Computed values

compound; symmetry; case; method; result; experiment
YCoIn₅; P4/mmm; +1.6% axial strain in the [001] direction; r2SCAN; "length of lattice vector a 4.530 Å; c 7.574 Å; D_calc 7.712 g/cm³; average nearest-neighbor distance 2.836 Å; shortest center-to-vertex distance in the Y coordination polyhedron 3.204 Å; distance from yttrium to the furthest atom in its first coordination sphere 3.256 Å"; unstrained YCoIn5 (P4/mmm): a = 4.551, c = 7.433 Å
rubidium tribromoplumbate (RbPbBr₃); R-3c; -; HSE06; "length of lattice vector a 8.357 Å; c 19.85 Å; D_calc 4.418 g/cm³; average nearest-neighbor distance 3.102 Å"; -
oxygen (O); P4₂/mnm; at p = 6 GPa; HSE06+D3; "length of lattice vector a 4.027 Å; c 3.125 Å; D_calc 2.098 g/cm³; average nearest-neighbor distance 1.205 Å; shortest center-to-vertex distance in the O coordination polyhedron 1.205 Å; distance from oxygen to the furthest atom in its first coordination sphere 1.205 Å"; O2 (solid) at ambient pressure: density = 1.33 g/cm³ (55 K, from structural data)
ZnPbHg6Se8; Pm; -; PBEsol; "length of lattice vector a 7.093 Å; unit cell dimension b 8.704 Å; c 7.532 Å; D_calc 7.527 g/cm³; average nearest-neighbor distance 2.607 Å; β angle of the conventional unit cell 90.38 °"; -
In4Al3P4As3; R3m; at 0.5 GPa; r2SCAN; "length of lattice vector a 4.096 Å; c 70.31 Å; D_calc 4.335 g/cm³; average nearest-neighbor distance 2.455 Å; shortest center-to-vertex distance in the In coordination polyhedron 2.529 Å; distance from indium to the furthest atom in its first coordination sphere 2.640 Å"; -
D022 NbAl3; I4/mmm; -; r2SCAN; "length of lattice vector a 3.834 Å; c 8.577 Å; D_calc 4.579 g/cm³; average nearest-neighbor distance 2.711 Å; shortest center-to-vertex distance in the Al coordination polyhedron 2.711 Å; distance from aluminum to the furthest atom in its first coordination sphere 2.876 Å"; "a = 3.841, c = 8.609 Å (D0_22); NbAl3 (DO22, I4/mmm): density = 4.5 g/cm³ (approximate)"
HfNbCoGe₂; C2/m; -; r2SCAN; "length of lattice vector a 9.473 Å; unit cell dimension b 3.929 Å; c 9.450 Å; D_calc 10.12 g/cm³; average nearest-neighbor distance 2.438 Å; β angle of the conventional unit cell 117.5 °"; -
AgTeS₂; Pmn2₁; -; r2SCAN; "length of lattice vector a 3.652 Å; unit cell dimension b 7.484 Å; c 7.297 Å; D_calc 4.989 g/cm³; average nearest-neighbor distance 2.371 Å; shortest center-to-vertex distance in the Te coordination polyhedron 2.315 Å"; -
MnPd₃Zn₄; P4/mmm; (001)-plane biaxial strain: +2%; PBEsol; "length of lattice vector a 3.114 Å; c 11.33 Å; D_calc 9.606 g/cm³; average nearest-neighbor distance 2.613 Å; shortest center-to-vertex distance in the Mn coordination polyhedron 2.598 Å; distance from manganese to the furthest atom in its first coordination sphere 3.114 Å"; -
ordered Zr₀.₅Ti₀.₅PdSi; R3m; (11-20)-plane biaxial strain: +2.4%; HSE06; "length of lattice vector a 4.252 Å; c 21.12 Å; D_calc 6.286 g/cm³; average nearest-neighbor distance 2.548 Å; shortest center-to-vertex distance in the Si coordination polyhedron 2.523 Å; distance from silicon to the furthest atom in its first coordination sphere 3.060 Å"; -
InGa₄Al₂Sb₇; R3m; (0001)-plane biaxial strain: -3%; r2SCAN; "length of lattice vector a 4.260 Å; c 76.45 Å; D_calc 5.390 g/cm³; average nearest-neighbor distance 2.636 Å; shortest center-to-vertex distance in the In coordination polyhedron 2.727 Å; distance from indium to the furthest atom in its first coordination sphere 2.816 Å"; -
LiSr₂AuO₄; P4/mmm; (001)-plane biaxial strain: -1%; HSE06; "length of lattice vector a 5.651 Å; c 3.437 Å; D_calc 6.703 g/cm³; average nearest-neighbor distance 2.155 Å; shortest center-to-vertex distance in the Li coordination polyhedron 2.002 Å; distance from lithium to the furthest atom in its first coordination sphere 2.002 Å"; -